Task: estimate the DFT (LDA) result for the (100) facet of monoclinic GaHf$_6$N$_3$ [P2$_1$/m].
Answer: surface energy σ 2.0 J/m²

Q: What does r²SCAN+rVV10 give for the (10$\bar{1}$1) facet of trigonal BaPb$_2$Br$_6$ [P$\bar{3}$1m]?
A: The electron affinity at the semilocal level is 3.03 eV and the ionization potential (semilocal DFT) is 6.65 eV.

Q: What does DFT (r2SCAN) give for the (100) facet of monoclinic CuCdGaSe$_3$ [Cm] (remark: may be polar)?
A: The surface energy σ is 0.5 J/m².

Task: estimate the DFT (r2SCAN) result for hexagonal YbNi$_5$ [P6/mmm].
Answer: elongation of the Wulff shape 1.1, equilibrium crystal shape (ECS) flatness 1, surface area fraction of the dominant form on the equilibrium crystal shape 28 %, mean specific surface energy of the Wulff polyhedron 2.049 J/m², formation energy at a particle size of 5 nm 0.005 eV per atom and sphericity of the equilibrium crystal shape 0.98

Q: What does DFT (r2SCAN) give for rhombohedral SmZnPO [R$\bar{3}$m]?
A: The bulk modulus B is 107 GPa.

Task: estimate the r²SCAN, against HSE06's band edges result for a Na interstitial defect in monoclinic LaNb$_7$O$_{12}$ [P2$_1$/c].
Answer: donor depth below E$_c$ 0.19 eV and depth of the defect's deepest level from the nearer band edge 0.19 eV

As measured, TiS (P63/mmc) has a formation enthalpy of -1.398 eV/atom (thermochemical tables of Kubaschewski et al.).
Q: What does DFT (r2SCAN) give for tetragonal TiS [P4/nmm]?
A: The formation energy from the elements is -1.5 eV per atom.

Task: estimate the DFT (r2SCAN) result for interstitial O in Pd6B [C2/c].
Answer: single-atom oxygen binding energy in the host -0.72 eV, volume change on inserting one O atom 13.1 Å3 and ΔM$_{tot}$ of the cell on adding one O atom 0.00 μ_B

As measured, SrCd2 (Imma) has a volume of 28.46 Å³/atom (diffraction).
Q: What does DFT (r2SCAN) give for orthorhombic SrCd$_2$ [Imma]?
A: The V/N is 29 Å³ per atom.

Task: estimate the DFT (r2SCAN) result for orthorhombic RbGd$_2$Se$_6$ [Immm] (remark: the magnetic order is undecided).
Answer: magnetic moment per atom 1.5 μ_B/atom

Q: What does rev-vdW-DF2 give for rhombohedral KAg [R$\bar{3}$m]?
A: The magnetic moment per atom is 0.0 μ_B/atom.

Task: estimate the r²SCAN+rVV10 result for the (010) surface of perovskite CaZrS3 [Pnma] (remark: from the mean of two faces 1.5 eV apart; about 0.9 eV more on a face of like energy).
Answer: electron affinity at the semilocal level 4.18 eV and ionization potential (semilocal DFT) 5.71 eV

Task: estimate the DFT (r2SCAN) result for the (211) surface of Hf3TaRu4 [Im-3m].
Answer: surface energy σ 2.6 J/m²

Task: estimate the hybrid DFT (HSE06) result for BiScTe3 [P2/m].
Answer: calculated bandgap energy 0.8 eV

Q: What does DFT (r2SCAN) give for BaAuTl3 [I4mm]?
A: The formation energy from the elements is -0.4 eV per atom.

Q: What does r²SCAN, without spin-orbit coupling, over all directions give for layered LiNbO$_2$?
A: The electron effective mass m* is 2.71 m_e.

Task: estimate the DFT (r2SCAN) result for FeScO3 [Pnma].
Answer: mass density 4.83 g/cc, energy above the lowest-energy combination of other phases 55 meV per atom and atomization energy per atom 6.16 eV per atom

Q: What does DFT (r2SCAN) give for Ti2Sn3 [Cmce]?
A: The V/N is 21 Å³ per atom.

Task: estimate the DFT (r2SCAN) result for tetragonal La$_2$Y$_2$O [P4/mmm].
Answer: G 37 GPa and Young's modulus of elasticity 91 GPa

Task: estimate the the study of a defect (r²SCAN, against HSE06's band edges, with one trapped carrier's self-interaction removed) result for a Na interstitial defect in cubic Mg$_3$HgS$_4$ [P$\bar{4}$3m].
Answer: formation energy of the defect with the Fermi level at mid-gap, under growth conditions that favour it 0.94 eV and energy to form the interstitial from its elemental reservoir at a mid-gap Fermi level -0.90 eV

Q: What does r²SCANh give for tetragonal SrBe$_8$Cd$_7$Sn$_{16}$P$_{32}$ [P$\bar{4}$]?
A: The formation energy from the elements is -0.2 eV per atom.

Q: What does DFT (r2SCAN) give for hexagonal TlSc$_4$S$_3$ [P6$_3$/mmc]?
A: The elongation of the Wulff shape is 1.32, the equilibrium crystal shape (ECS) flatness is 1, the surface area fraction of the dominant form on the equilibrium crystal shape is 34 %, the mean specific surface energy of the Wulff polyhedron is 1.01 J/m², the formation energy at a particle size of 5 nm is -1.536 eV per atom and the sphericity of the equilibrium crystal shape is 0.93.

Task: estimate the DFT (r2SCAN) result for rhombohedral Ta$_2$Nb$_2$C$_3$ [R$\bar{3}$m].
Answer: magnetic moment per atom 0.0 μ_B/atom

Task: estimate the DFT (r2SCAN) result for trigonal KLiMgTe$_2$ [P3m1].
Answer: magnetic moment per atom 0.0 μ_B/atom